With SevenNet-0 (machine-learned potential), we obtain for Rb₂Ca₂SbBi in P4mm (remark: doubtful: it relaxed to a cell whose proportions differ from the given one's by over 8%) a volume of 43.4 Å³/atom.
With PBEsol, we obtain for AlB₄N₅ in I4̄ a static permittivity of 8.2.
With PBEsol, we obtain for BaCaCdSb2 in Cmc21 (remark: doubtful: the gap is so narrow that the bands may be inverted) a hole mass (harmonic mean over directions) of 0.184 m_e.
With PET-MAD-S 1.6 (machine-learned potential), we obtain for MgBaC₄ in Cmmm a volume of 19.4 Å³/atom.
Calculations on IrTi in P4/mmm with MACE-MPA-0 (machine-learned potential) yield a volume of 14.9 Å³/atom. When it is measured, the volume is 15.21 Å³/atom (diffraction).
With r2SCAN, we obtain for TiSi2C3 in P3m1 (at 10 GPa) a volume of 10.7 Å³/atom.
With DD-RSH-CAM, we obtain for AgAuCs₄As₂ in C2/m a calculated smallest direct gap of 2.003 eV.
Calculations on Ag2ZnSiS4 in Pc (-2% uniaxial strain along [001]) with PBEsol yield a lowest optical phonon at the zone centre (negative if imaginary) of 36.93 cm⁻¹.